1. monoclinic AlIn3Cu4O8 in P2/m, No. 10: PBE+U calculated widest DOS gap near the Fermi level EF 0.809 eV, calculated energy of the lowest unoccupied state relative to the highest occupied state 0.809 eV
2. wurtzite AlN in P6_3mc, No. 186: HSEsol calculated widest DOS gap near the Fermi level EF 5.367 eV, calculated energy of the lowest unoccupied state relative to the highest occupied state 5.367 eV; vs experimental value: band gap 6.02 eV (wurtzite, 298 K)
3. calcite-type MgCO3: PW91 calculated widest DOS gap near the Fermi level EF 4.904 eV, calculated energy of the lowest unoccupied state relative to the highest occupied state 4.904 eV
4. monoclinic NbTaO5 in Pm, No. 6, neutral interstitial Ta (Ta_i), periodic cell with 28 atoms: DFT (PBE) (remark: doubtful: the moment doesn't fit the electron count, so bands are partly filled on this k-mesh) calculated widest DOS gap near the Fermi level EF 2.223 eV, calculated energy of the lowest unoccupied state relative to the highest occupied state 0.000 eV
5. monoclinic SnGeSiN4 in P2_1/m, No. 11, Ce-on-Sn substitution (Ce_Sn), 1 out of 4: r²SCAN0 calculated widest DOS gap near the Fermi level EF 3.574 eV, calculated energy of the lowest unoccupied state relative to the highest occupied state 3.574 eV
6. Al2AsSb in Pmn21, Si substituting for As, 1 in 8: DFT (PBE) calculated widest DOS gap near the Fermi level EF 0.854 eV, calculated energy of the lowest unoccupied state relative to the highest occupied state 0.000 eV
7. trigonal MoWS2Se2 in P3m1, No. 156: rev-vdW-DF2 calculated widest DOS gap near the Fermi level EF 0.709 eV, calculated energy of the lowest unoccupied state relative to the highest occupied state 0.709 eV; vs experimental value: MoWS2Se2 (alloy, P63/mmc): optical gap 1.74 eV (nanostructure, UV-Vis absorbance)
8. trigonal ordered W0.5Mo0.5S2 in P-3m1, No. 164, neutral S vacancy (V_S) (site 1 of 4), periodic cell with 48 atoms: DFT (PBE) calculated widest DOS gap near the Fermi level EF 0.430 eV, calculated energy of the lowest unoccupied state relative to the highest occupied state 0.430 eV; vs experimental value: undoped W0.5Mo0.5S2 (alloy, P63/mmc): band gap 1.4 eV (photoluminescence at ambient conditions)
9. monoclinic SnZn2GeN4 in Pc, No. 7: HSE06 hybrid DFT calculated widest DOS gap near the Fermi level EF 1.902 eV, calculated energy of the lowest unoccupied state relative to the highest occupied state 1.902 eV
10. MoSSe in P-6m2, P substituting for S, 1 in 8: PBE+D3(BJ) calculated widest DOS gap near the Fermi level EF 0.414 eV, calculated energy of the lowest unoccupied state relative to the highest occupied state 0.000 eV; vs experimental value: MoSSe (Janus 1H monolayer, P3m1): optical gap 1.75 eV (monolayer, 77 K, photoluminescence)
11. kyanite (Al2SiO5): HSE06@PBE calculated widest DOS gap near the Fermi level EF 7.740 eV, calculated energy of the lowest unoccupied state relative to the highest occupied state 7.740 eV; vs experimental value: band gap 9.4 eV (kyanite, 300 K, normal-incidence specular reflectance)
12. monoclinic ordered Ge1.5Si1.5N4 in C2, No. 5, B-on-Si substitution (B_Si) (site 2 of 2), 1 out of 6: DFT (PBE) calculated widest DOS gap near the Fermi level EF 3.109 eV, calculated energy of the lowest unoccupied state relative to the highest occupied state 0.000 eV
13. zinc-blende GaN in F-43m, neutral Ga vacancy, 32-atom cell: DFT (PBE) calculated widest DOS gap near the Fermi level EF 1.051 eV, calculated energy of the lowest unoccupied state relative to the highest occupied state 0.402 eV; vs experimental value: undoped GaN (zincblende, F-43m): band gap 3.3 eV (0 K, direct)
14. monoclinic ZnCdMg6O8 in P2/m, No. 10, neutral H in an interstitial position (H_i), periodic cell with 32 atoms: HSE06+D3(BJ) calculated widest DOS gap near the Fermi level EF 2.740 eV, calculated energy of the lowest unoccupied state relative to the highest occupied state 0.372 eV, net magnetic moment of the simulation cell (spin only) 0.997 Bohr magnetons, highest spin moment of any atom 0.176 Bohr magnetons
15. Y4SeSTe4 in Imm2, neutral O interstitial, 30-atom cell: r2SCAN meta-GGA calculated widest DOS gap near the Fermi level EF 0.953 eV, calculated energy of the lowest unoccupied state relative to the highest occupied state 0.953 eV
16. monoclinic ordered Sc0.125Al0.875N in Cm, No. 8, Hg-on-Al substitution (Hg_Al) (site 3 of 5), with 7.14% mercury: DFT (PBEsol) calculated widest DOS gap near the Fermi level EF 2.400 eV, calculated energy of the lowest unoccupied state relative to the highest occupied state 0.096 eV
17. trigonal AlGaIn4N6 in P3m1, No. 156: DFT (PBE) calculated widest DOS gap near the Fermi level EF 0.254 eV, calculated energy of the lowest unoccupied state relative to the highest occupied state 0.254 eV
18. triclinic AlGaIn4P6 in P1, No. 1, neutral antisite Ga on the In sublattice (Ga_In) (site 2 of 4), periodic cell with 36 atoms: r2SCAN meta-GGA calculated widest DOS gap near the Fermi level EF 1.511 eV, calculated energy of the lowest unoccupied state relative to the highest occupied state 1.511 eV
19. HgZnS2 in Cm, under +0.5% of biaxial strain in the (10-10) plane (on the ordered crystal's own axes): PBE0@PBE calculated widest DOS gap near the Fermi level EF 2.095 eV, calculated energy of the lowest unoccupied state relative to the highest occupied state 2.095 eV
20. cubic ordered AlSb0.75As0.25 in P-43m, No. 215: PBE0@PBE calculated widest DOS gap near the Fermi level EF 1.971 eV, calculated energy of the lowest unoccupied state relative to the highest occupied state 1.971 eV
21. α-Bi2SeO5: HSE06 hybrid DFT calculated widest DOS gap near the Fermi level EF 3.935 eV, calculated energy of the lowest unoccupied state relative to the highest occupied state 3.935 eV
22. Ga2AlAs2Sb in Imm2, neutral Sb vacancy, 30-atom cell: r²SCAN+D4 calculated widest DOS gap near the Fermi level EF 0.365 eV, calculated energy of the lowest unoccupied state relative to the highest occupied state 0.000 eV
23. zinc-blende GeC, P-on-Ge substitution (P_Ge), 1 out of 16: HSE06 hybrid DFT calculated widest DOS gap near the Fermi level EF 2.268 eV, calculated energy of the lowest unoccupied state relative to the highest occupied state 0.000 eV
24. alpha-LiH2N, neutral H vacancy (V_H) (site 1 of 2), periodic cell with 64 atoms: HSE03 (remark: doubtful) calculated widest DOS gap near the Fermi level EF 2.463 eV